Calculations on YInGe2O7 [#5] with hybrid DFT (HSE06) yield a computed band gap of 4.78 eV.

Calculations on cubic CaZrF6 [Fm-3m] with hybrid DFT (HSE06) yield a volume of 19.5 Å³ per atom.

With DFT (r2SCAN), we obtain for sulvanite-type copper niobium sulfide (remark: without LO-TO splitting) a highest zone-center phonon of 433 cm⁻¹. In the lab, it shows a highest zone-centre phonon of 440 cm⁻¹ (infrared reflectivity).

Calculations on La2ZnPtO6 [#148] with MACE-MPA-0 (machine-learned potential) yield a formation energy of -2.34 eV per atom.

Calculations on In2AsP [Cm] with DFT (PBEsol) yield a highest zone-centre vibration of the computed cell of 308.9 cm⁻¹ and an energy of mixing from InP and InAs in the P63mc structure of 5.854 meV/atom.

With evGW0@r²SCAN, we obtain for InGaMgO4 [R3m] a computed band gap of 4.01 eV.

With r²SCAN+D3(BJ), we obtain for Ga2AlPAs2 [#119] (remark: doubtful: it includes the strain energy of another functional's geometry) a formation energy of -0.51 eV per atom.

Calculations on TiHf2S4Se2 [#164] with rVV10 (remark: without LO-TO splitting) yield a highest zone-center phonon of 316 cm⁻¹.